DFT results

## Fe$_{2}$Co$_{2}$PtNi$_{3}$ (P4mm)
MACE-MPA-0 (machine-learned potential) results
volume: 11.9 A^3/atom

## Sr$_{2}$CuO$_{3}$ (Immm)
PET-OMat-S (machine-learned potential) results
volume: 14.9 A^3/atom
expt.: volume 14.54 Å³/atom (diffraction)

## Ca$_{2}$PbSnF$_{8}$ (P4mm)
PBE+D3 results
volume: 16.2 A^3/atom

## orthorhombic tridymite (SiO$_{2}$) (C222$_{1}$), (001) in-plane biaxial strain of +1.5%
non-SCC DFTB (tight binding) results
volume: 14.3 A^3/atom
expt.: unstrained SiO2 (C2221): volume 15.08 Å³/atom (diffraction)

## Ti$_{3}$V$_{3}$GeSi$_{2}$ (P-62m)
DFT-PBE results
volume: 14.8 A^3/atom

## ZnSnPAs (Pmm2)
DFT-PBEsol results
volume: 24.1 A^3/atom

## spinel NiCo$_{2}$O$_{4}$ (Fd-3m)
DFT-PBEsol results
volume: 9.0 A^3/atom

## Nb$_{2}$Ta$_{3}$Ru$_{3}$ (R-3m), under an applied pressure of 6 GPa
DFT-PBE results
volume: 16.4 A^3/atom

## In$_{2}$GaN$_{2}$As (Imm2)
DFT-PBEsol results
volume: 17.4 A^3/atom

## cubic perovskite AgTaO$_{3}$, (001) in-plane biaxial strain of -1%
DFT-PBEsol results
volume: 12.2 A^3/atom
expt.: unstrained AgTaO3 (R3c): volume 12.10 Å³/atom (diffraction)

## GaAlNSb (R3m)
PET-OMat-S (machine-learned potential) results
volume: 18.4 A^3/atom

## Ba$_{2}$ScNbO$_{6}$ (P4/mmm)
MACE-MPA-0 (machine-learned potential) results
volume: 14.6 A^3/atom

## scotlandite (PbSO$_{3}$)
PET-MAD-S 1.6 (machine-learned potential) results
volume: 14.8 A^3/atom
expt.: volume 14.77 Å³/atom (diffraction)

## Pt$_{4}$S$_{3}$Se$_{5}$ (P3m1), ordered, space group P3m1, 25% unlike pairs
r2SCAN+D3(BJ) results
volume: 20.1 A^3/atom

## ilmenite NiTiO$_{3}$, -1.2% strain applied along the [1-100] axis
DFT-PBE results
volume: 10.2 A^3/atom
expt.: unstrained NiTiO3 (R-3): volume 10.08 Å³/atom (diffraction)

## Ga$_{3}$Te$_{4}$ (Fd-3m)
MACE-MPA-0 (machine-learned potential) results
volume: 29.3 A^3/atom

## β-Pd3Mg (Pm-3m)
DFT (LDA) results
volume: 14.4 A^3/atom

## Hf4Ni7Ge6 (Im-3m)
SevenNet-0 (machine-learned potential) results
volume: 14.4 A^3/atom

## TaWMo$_{2}$P$_{4}$ (Pmm2)
PET-MAD-S 1.6 (machine-learned potential) results
volume: 14.8 A^3/atom

## MoAl3 (I4/mmm)
DFT-PBEsol results
volume: 14.8 A^3/atom
expt.: MoAl3 (Cm): volume 15.11 Å³/atom (diffraction)

## theta-Al$_{2}$O$_{3}$, +2% strain applied along the [001] axis
DFT-PBEsol results
volume: 9.5 A^3/atom
expt.: unstrained Al2O3 (C2/m): volume 9.37 Å³/atom (diffraction)

## Co$_{3}$Pd (Imm2), -3% strain applied along the [100] axis
MEAM (force field) results
volume: 12.2 A^3/atom

## perovskite BaZrS$_{3}$, (100) in-plane biaxial strain of +2%
PET-OMAD-S (machine-learned potential) results
volume: 24.1 A^3/atom

## HfVSe$_{4}$ (Cmmm), +3% strain applied along the [100] axis
DFT-PBEsol results
volume: 22.9 A^3/atom

## Ti$_{4}$CN$_{3}$ (C2/m), (001) in-plane biaxial strain of -1.2%
GFN1-xTB (tight binding) results
volume: 9.2 A^3/atom

## Zn$_{4}$ZrBi$_{2}$As$_{2}$ (P4/mmm)
DFT-PBEsol results
volume: 22.4 A^3/atom

## YSc$_{4}$N$_{5}$ (I4/m)
DFT-r2SCAN results
volume: 12.1 A^3/atom

## Al$_{6}$PAs$_{2}$Sb$_{3}$ (P3m1), (0001) in-plane biaxial strain of +0.75%
DFT (LDA) results
volume: 25.4 A^3/atom

## TiHfS4 (Cmmm)
PET-OMAD-S (machine-learned potential) results
volume: 20.5 A^3/atom

## PdBrCl (Cc), +1% uniaxial strain along [100]
rev-vdW-DF2 results
volume: 25.3 A^3/atom

## GeNiSi (F-43m), (001) in-plane biaxial strain of +2%
PET-MAD-S 1.6 (machine-learned potential) results
volume: 14.4 A^3/atom

## delta-MoN (P63mc), -3% uniaxial strain along [1-100]
PET-MAD-S 1.6 (machine-learned potential) results
volume: 9.9 A^3/atom
expt.: unstrained MoN (P63mc): volume 10.01 Å³/atom (diffraction)